{"compound": "zinc-blende SnC", "space_group": "F4̄3m, #216", "method": "DFT (PBEsol)", "theoretical VBM–CBM gap [eV]": 0.8}
{"compound": "Sn₂GeSiO₈", "space_group": "P2/m, #10", "system": "+3% biaxial strain in the (001) plane", "method": "DFT (PBEsol)", "directionally averaged hole effective mass (harmonic mean) [mₑ]": 2.001, "E_strained − E_unstrained [meV/atom]": 18.16, "average in-plane stress (σxx + σyy)/2 (tensile > 0) [GPa]": 9.512}
{"compound": "α-quartz GeO₂", "method": "LDA+U", "average volume per atom [Å^3/atom]": 12, "experimental value": "volume 13.54 Å³/atom (298 K, diffraction)"}
{"compound": "VMoSSe₃", "space_group": "P3m1, #156", "system": "-2% biaxial strain in the (0001) plane", "method": "r2SCAN+rVV10", "magnetic moment [μ_B/atom]": 0.2}
{"compound": "fluorite PrO₂", "method": "r2SCAN meta-GGA", "density of states N(E) averaged over approximately EF ± 0.2 eV [states/eV per atom]": 1.584, "mean Fermi velocity ⟨vF⟩ [10⁵ m/s]": 0.879, "spin polarization ratio near the Fermi energy [%]": 100, "largest local spin magnetic moment μ_spin [μ_B]": 1.250, "experimental value": "ordered moment 0.6 μB (for Pr, low temperature, approximate value)"}
{"compound": "SrGa₂HfO₆ (strontium gallium hafnium oxide)", "space_group": "R32, #155", "method": "r2SCAN meta-GGA", "theoretical VBM–CBM gap [eV]": 4.0}
{"compound": "Fe3CoPd4Ni4", "space_group": "Pmm2", "system": "+0.8% biaxial strain in the (001) plane", "method": "MACE-MPA-0 (machine-learned potential)", "average volume per atom [Å^3/atom]": 13}
{"compound": "Ge₃Si₃N₈", "space_group": "P6̄, #174", "method": "DFT (PBE)", "average volume per atom [Å^3/atom]": 12}
{"compound": "RhCu₂ intermetallic", "space_group": "P3̄m1, #164", "method": "DFT (PBEsol)", "remark": "doubtful", "mean Fermi velocity ⟨vF⟩ [10⁵ m/s]": 3.711}
{"compound": "ZrSiO4", "space_group": "F-43m", "method": "DFT (PBE)", "enthalpy of formation [eV atom⁻¹]": -3.0, "experimental value": "ZrSiO4 (zircon, I41/amd): formation enthalpy -2023.8 kJ/mol (298 K)"}
{"compound": "3R-MoS2", "space_group": "R3m", "system": "-1% uniaxial strain along [0001]", "method": "DFT-LDA", "average volume per atom [Å^3/atom]": 17, "experimental value": "unstrained MoS2 (R3m): volume 17.73 Å³/atom (diffraction)"}
{"compound": "GaB5N3P3", "space_group": "P-6m2", "method": "DFT (PBE)", "theoretical direct band gap [eV]": 0.623}
{"compound": "BaMn₄B (barium manganese boride)", "space_group": "Pnma, #62", "method": "DFT (PBE)", "enthalpy of formation [eV atom⁻¹]": 0.4}
{"compound": "antiperovskite SnCa₃O", "system": "+6.75% shear strain between [001] and [110]", "method": "r2SCAN meta-GGA", "remark": "without LO-TO splitting", "highest Γ-point phonon frequency [1/cm]": 310}
{"compound": "δ-Pd₂Al₃", "space_group": "P3̄m1, #164", "method": "r2SCAN meta-GGA", "remark": "doubtful: it includes the strain energy of another functional's geometry", "enthalpy of formation [eV atom⁻¹]": -0.8}
{"compound": "Pt₃Pd₂Ni₃Si₄ (platinum palladium nickel silicide)", "space_group": "Pm, #6", "method": "MACE-MPA-0 (machine-learned potential)", "remark": "without LO-TO splitting", "highest Γ-point phonon frequency [1/cm]": 410}
{"compound": "MnNiO2", "space_group": "Fd-3m", "method": "PW91", "remark": "not the ground state", "magnetic moment [μ_B/atom]": 1.6}
{"compound": "NbMnN", "space_group": "I41md", "method": "PET-OMat-S (machine-learned potential)", "remark": "doubtful: it relaxed to a cell whose proportions differ from the given one's by over 8%", "lowest zone-center optical phonon frequency (negative if imaginary) [1/cm]": 114.5}
{"compound": "HfTiO₄ (hafnium titanium oxide)", "space_group": "I4̄m2, #119", "system": "+1% uniaxial strain along [001]", "method": "RPBE", "average volume per atom [Å^3/atom]": 13}
{"compound": "SnGeSi₂O₈", "space_group": "P2/m, #10", "method": "MACE-MPA-0+D3(BJ) (machine-learned potential)", "bulk elastic modulus [GPa]": 244}
{"compound": "Zn₃Mg₂S₄Se", "space_group": "R3m, #160", "method": "optB86b-vdW", "theoretical direct band gap [eV]": 1.759}
{"compound": "TiSi4C5", "space_group": "R3m", "system": "at 2 GPa", "method": "DFT-LDA", "average volume per atom [Å^3/atom]": 11}
{"compound": "Co", "space_group": "Fm3̄m, #225", "method": "DFT (PBE)", "magnetic moment [μ_B/atom]": 1.6, "experimental value": "saturation moment per atom 1.7 μB (close-packed cubic)"}
{"compound": "tetragonal perovskite TiPbO₃", "method": "DFT (PBEsol)", "lowest zone-center optical phonon frequency (negative if imaginary) [1/cm]": 89.35, "average high-frequency dielectric constant": 7.191, "directionally averaged long-wavelength refractive index": 2.682, "birefringence Δn (ne − no)": -0.111, "experimental value": "electronic permittivity 7 (300 K), refractive index 2.668 (ceramic, at 633 nm, 300 K, ellipsometry)"}